1. hcp Cr (space group P63/mmc): PBEsol+DMFT calculated band gap 0.00 eV; vs experimental value: Cr (Im-3m): band gap 0 eV (a metal, no gap)
2. Ba3CrO9Ta2 (space group P-3m1), uniaxial strain ∥ [0001]: -2%: DFT-HSE06 calculated band gap 0.00 eV
3. Os3Ge (space group P63/mmc): WC calculated band gap 0.00 eV
4. Y2Au3Si (space group Pmm2), +1.5% biaxial strain in the (100) plane: vdW-DF-C09 calculated band gap 0.00 eV
5. Cd3Mg3Se2Te4 (space group P3m1): DFT-HSE06 calculated band gap 1.75 eV
6. SSe2 (space group P1), under biaxial strain of -1.2% in the (001) plane: rev-vdW-DF2 calculated band gap 0.87 eV
7. KO (space group Cmce): WC calculated band gap 2.46 eV
8. CdSe2Sn4Te3 (space group R3m): DFT-HSE06 calculated band gap 0.36 eV
9. FO4Rb3Se (space group I4/mcm): CAM-B3LYP calculated band gap 9.20 eV
10. CoNi4 (space group I4/m), strained +4.5% in shear between [110] and [001]: DFT-HSE06 calculated band gap 0.00 eV
11. Ba2La2O5 (space group P21/c), -0.75% biaxial strain in the (001) plane: GW (G0W0 from PBEsol) (remark: doubtful: the step to a band edge, which was taken from another method's bands, may not hold here) calculated band gap 5.45 eV
12. O2Si (space group Ia-3d), under biaxial strain of -1.5% in the (111) plane: DD-PBE0 calculated band gap 10.62 eV; vs experimental value: unstrained O2Si (amorphous, fused silica): band gap 9.0 eV (298 K)